According to PBE, a two-dimensional (2D) nanosheet of SnSb2Te4 in R-3m (2 ML) has a computed electronic band gap of 0.36 eV.
At the PBEsol level, a Fe2RbAs2(1 0 1) slab in I4/mmm (film 7.2 angstroms in thickness) shows an average nearest-neighbor distance ⟨dNN⟩ of 2.521 Å, a geometric slab thickness excluding atomic radii of 6.101 Å and a shortest interatomic distance of 2.264 Å.
According to PBEsol, a chalcopyrite silver aluminum sulfide(1 1 0) slab in I-42d (film 8.0 angstroms in thickness) has a computed smallest direct gap of 2.171 eV. Experiment gives bulk AgAlS2 (I-42d) a band gap of 3.13 eV (single crystal, room-temperature gap).
At the MACE-MPA-0 (machine-learned potential) level, NiCoFe2 in Pmmm shows a volume per atom of 11.5 Å3/atom.
According to PBE+D3(BJ), WCu2S2Se2 in Fmm2 has a cell length a of 7.622 Å, a b-axis length of 7.815 Å, a c lattice constant of 10.17 Å, a crystallographic density Dx of 5.841 g/cm^3, an average nearest-neighbor distance ⟨dNN⟩ of 2.298 Å and an avg. interlayer spacing of 5.087 Å.
According to PBEsol, a Sn_Si center (8-fold site) in Ca5Si3 in Fmmm (1 of 12 replaced) has a substitution energy of -0.86 eV.
According to PBE, an Al3Li(1 0 0) slab in I4/mmm (film 8.1 angstroms in thickness) has a work function Φ of 3.99 eV.
According to PBE+D3(BJ), H4MgCdO4 in C2/m has an εs of 8.8.
At the r²SCAN level, a Pb_Cu center in CuMgP in Pnma (1 of 8 replaced) shows a cell length a of 6.755 Å, a b-axis length of 3.867 Å, a c lattice constant of 7.445 Å, a mean dopant-site bond length (CN = 4) of 2.716 Å and a relative change in volume per atom of 10.18 %.
According to optB86b-vdW, YMg4Ca in F-43m has a density of electronic states g(E) within roughly 0.4 eV on either side of the Fermi level of 0.806 states/eV per atom.
At the WC level, a Ga_Al center in zinc-blende aluminum arsenide (1 of 27 replaced) (remark: doubtful: it includes the strain energy of another functional's geometry) shows a substitution energy of 0.33 eV.
According to r²SCAN, Zn4Cd8Se5S3Te4 in P1 has a hole conductivity effective mass (directional harmonic mean) of 0.319 m_0 and a mixing energy relative to Cd2ZnSe2Te and Cd2ZnS2Te in the Cm structure of -2.447 meV atom⁻¹.